formula & method & volume [Å³/atom] & expt. \\
\hline
simple cubic phosphorus & r2SCAN+D3(BJ) & 14.1 & P (Cmce): volume 19.03 Å³/atom (293 K, diffraction) \\